DFT results

Al4As3Sb (No. 156) by AM05 -> volume per atom 24 Å3/atom
Cu3Co (No. 166) by PET-OMat-S (machine-learned potential) -> formation enthalpy 0.1 eV per atom
W2MoSi6 (C222), +3% biaxial strain in the (001) plane, other dimensions held by PBEsol+SOC -> calculated bandgap energy 0.0 eV
NbTi3HfN5 (No. 160), -1% biaxial strain in the (0001) plane by SevenNet-0 (machine-learned potential) -> volume per atom 10 Å3/atom
In3P2As (No. 8), Cm order with 44% unlike pairs by DFT (PBEsol) -> ΔE relative to the Cm ordered structure (50% unlike pairs) 1.705 meV/atom
AlScP2 (No. 156) by DFT-LDA -> relative permittivity ε_r (electronic contribution, averaged over directions) 9.197, polarization-averaged long-wavelength refractive index 3.033, lowest q = 0 optical phonon frequency ν_opt (minus sign if imaginary) 69.19 cm-1
HfSi5N8 (No. 82), -0.8% uniaxial strain along [001] by DFT (PBEsol) -> lattice parameter a 6.691 Å, c 6.532 Å, ρ_calc 4.894 g/cc, average nearest-neighbor distance 1.757 Å, shortest N–neighbor distance in the first coordination shell 1.709 Å, maximum first-shell bond length around nitrogen 1.810 Å
HfTi2CN2 (No. 156) by TPSS (remark: doubtful: it includes the strain energy of another functional's geometry) -> formation enthalpy -1.6 eV per atom
NbMgPBr (No. 25) by DFT (PBE) -> DOS within ~0.2 eV of E_F 0.610 states/eV per atom, Fermi velocity averaged over the Fermi surface 3.605 10⁵ m/s
ZnPbTe2 (No. 166) by DFT (PBE) -> volume per atom 29 Å3/atom
ferroelectric NbLiO3 by DFT (PBEsol) (remark: without LO-TO splitting) -> highest phonon wavenumber at q = 0 (without LO–TO splitting) 877 cm-1; vs expt.: NbLiO3 (R-3): highest zone-centre phonon = 738 cm⁻¹ (powder, Raman scattering)
Al3Zr2C4 (No. 194), +1% uniaxial strain along [11-20] by DFT (PBE) -> DOS within ~0.4 eV of E_F 0.114 states/eV per atom, strain energy per atom 1.251 meV/atom, uniaxial tensile stress (negative in compression) 3.453 GPa
Al2PSb (No. 160), -3% uniaxial strain along [0001] by revPBE -> strain energy per atom 8.266 meV/atom, uniaxial tensile stress (negative in compression) -3.399 GPa
rutile TiO2, +4.5% uniaxial strain along [110] by GFN1-xTB (tight binding) -> calculated bandgap energy 1.5 eV; vs expt.: unstrained TiO2 (rutile, P42/mnm): band gap = 3.02 eV
SnGeS2 (No. 26) by vdW-DF-C09 -> energy per atom referenced to the Pmn21 atomic arrangement -2.896 meV/atom
V4GeS8 (No. 216) by RPBE -> net magnetization 0.3 μB/atom
In2Zn3S6 (No. 156), +2.25% uniaxial strain along [1-100], other dimensions held by HSE06 hybrid DFT -> calculated smallest direct gap 0.753 eV; vs expt.: unstrained In2Zn3S6 (P3m1): band gap = 2.8 eV (optical absorption)
AgKGeF6 (No. 216) by PBE0@PBE -> calculated smallest direct gap 5.132 eV
NiPd3Co4 (No. 38) by WC -> net magnetization 1.1 μB/atom
antiperovskite Sr3NSb by GW (G0W0 from PBE) -> calculated smallest direct gap 0.622 eV; vs expt.: band gap = 1.15 eV (powder, diffuse reflectance)
YCaSbS (No. 123) by SevenNet-0 (machine-learned potential) -> incompressibility 52 GPa
WNbS2Te2 (No. 156), +0.5% uniaxial strain along [1-100] by r2SCAN meta-GGA -> DOS within ~0.2 eV of E_F 0.608 states/eV per atom
CuRuTa2 (No. 99) by PET-OMat-S (machine-learned potential) -> G_H 73.75 GPa, VRH Young's modulus 197.6 GPa, stiffness matrix element C11 259.8 GPa, stiffness matrix element C12 193.6 GPa, stiffness matrix element C13 168.0 GPa, stiffness matrix element C33 273.0 GPa
LaAuTe2 (No. 166) by SevenNet-0 (machine-learned potential) -> volume per atom 30 Å3/atom
Ru3NiCuAl3 (Amm2) by MACE-MPA-0 (machine-learned potential) -> lowest q = 0 optical phonon frequency ν_opt (minus sign if imaginary) 90.34 cm-1
AlInCu2Se4 (No. 164) by PBEsol+D3 -> directional harmonic mean hole mass ⟨1/m_h*⟩⁻¹ 0.549 mₑ
BaSr2Nb3O9 (P4/mmm), +2.4% biaxial strain in the (110) plane by DFT (PBEsol) -> DOS within ~0.4 eV of E_F 0.246 states/eV per atom, direction-averaged in-plane stress σ_ip (positive for tension) 6.995 GPa
Cs2Te3 (Cmc21) by r2SCAN meta-GGA -> electron effective mass 0.43 mₑ
CdP4 (No. 14) by DFT (PBEsol) -> lattice parameter a 5.222 Å, lattice constant b 5.121 Å, c 7.601 Å, ρ_calc 3.911 g/cc, average nearest-neighbor distance 2.273 Å, β (conventional cell) 99.17 °; vs expt.: a = 5.27, b = 5.19, c = 7.66 Å (X-ray diffraction, on the paper's own axes), density = 3.9 g/cm³ (monoclinic)
Cr6B2Sn5 (No. 38) by DFT (PBE) -> net magnetization 0.0 μB/atom
SnNBr, free-standing 2D crystal by DFT (PBE) -> average two-dimensional elastic modulus E_2D 112.3 N/m
ZnCdSSe (No. 156), on the lattice of MgZnSSe by rSCAN -> calculated bandgap energy 1.5 eV; vs expt.: Cd0.5Zn0.5S0.5Se0.5 (wurtzite, P63mc): band gap = 2.43 eV (film, 300 K, optical transmission)